DFT results

crystal & space group & case & functional & remark & result & lab value \\
\hline
HfF2Br2 & Cmmm & - & CHGNet 0.3.0+D3(BJ) (machine-learned potential) & - & volume 29 A^3/atom & - \\
Mn2PBr & P3m1 & - & rVV10 & - & magnetic moment 0.0 μB per atom & - \\
NbAlPb2O6 & P4/mmm & ε_biax = +2% in the (001) plane, all other strains zero & HSE06@PBE & - & computed Eg 2.5 eV & - \\
CoAgAl5 & Cm & - & MACE-MPA-0 (machine-learned potential) & - & compression modulus 90 GPa & - \\
Nd2HgSnO6 & P4/mmm & - & MACE-MPA-0 (machine-learned potential) & without LO-TO splitting & highest Γ-point phonon frequency 739 cm^-1 & - \\
IrRuSi4 & P4/mmm & - & PBEsol & - & electronic density of states near the Fermi level (within about 0.2 eV) 0.594 states/eV per atom & - \\
Ni4ZnO5 & C2/m & - & PBE+U & - & volume 10 A^3/atom & - \\
Hg5S4Se & R3m & - & PET-OMAD-S (machine-learned potential) & - & G_VRH 13.68 GPa; Young's modulus E in the Hill approximation 37.93 GPa; c11 79.87 GPa; c12 46.03 GPa; c13 40.43 GPa; c33 86.30 GPa & - \\
half-Heusler MnNiSb & - & - & r2SCAN & - & magnetic moment 1.3 μB per atom & saturation moment per atom = 1.3 μB (half-Heusler, approximate value) \\
ZnCdMg2Se4 & P4/mmm & biaxial ε∥ = -0.75%, (110) plane & SevenNet-0 (machine-learned potential) & - & volume 21 A^3/atom & - \\
YNbO4 & P-4m2 & - & AM05 & doubtful & me* 0.60 m_e & - \\
fluorite-type Sn2Pt & - & - & PBE & - & volume 24 A^3/atom & volume = 22.25 Å³/atom (diffraction) \\